DFT results

## Cs3Ba (space group Fm-3m)
PBE results
cell volume per atom: 75.1 Å³/atom

## ordered In0.5Ga0.5S (space group R3m)
vdW-DF results
cell volume per atom: 27.1 Å³/atom

## Cd3Mg3S3Se2Te (space group P31m)
LDA results
cell volume per atom: 25.8 Å³/atom

## quartz (O2Si) (space group P3121)
rigid-ion Morse (force field) results
cell volume per atom: 12.7 Å³/atom
measured: volume 12.62 Å³/atom (diffraction)

## As4SeTi4Zn (space group I4/mmm)
SevenNet-l3i5 (machine-learned potential) results
cell volume per atom: 20.7 Å³/atom

## TiW (space group Cmmm)
PBEsol results
cell volume per atom: 15.6 Å³/atom

## ordered Ba0.25Sr0.75F2 (space group Pm-3m)
LDA results
cell volume per atom: 16.0 Å³/atom

## NZr (space group Immm)
PET-OMAD-S (machine-learned potential) results
cell volume per atom: 11.8 Å³/atom
measured: NZr (Fm-3m): volume 11.99 Å³/atom (diffraction)

## ordered In0.75Al0.25N (space group Cm)
PBEsol results
cell volume per atom: 14.4 Å³/atom

## ordered PbTe0.5S0.5 (space group C2/m)
PET-OMAD-S (machine-learned potential) results
cell volume per atom: 29.4 Å³/atom

## Heusler Au2InLu
PBE results
cell volume per atom: 20.8 Å³/atom
measured: volume 19.84 Å³/atom (diffraction)

## CoNiTa4 (space group I422)
EAM (force field) results
cell volume per atom: 15.6 Å³/atom

## ε-Cu3Sb (space group Pmmn)
r2SCAN results
cell volume per atom: 14.6 Å³/atom

## LuYZn17 (space group R3m)
AM05 results
cell volume per atom: 14.5 Å³/atom

## HfN4Ti2Zr (space group I4/mmm)
SevenNet-l3i5 (machine-learned potential) results
cell volume per atom: 10.9 Å³/atom

## BiBr3GaLa2 (space group P4/mmm)
PET-OMAD-S (machine-learned potential) results
cell volume per atom: 32.4 Å³/atom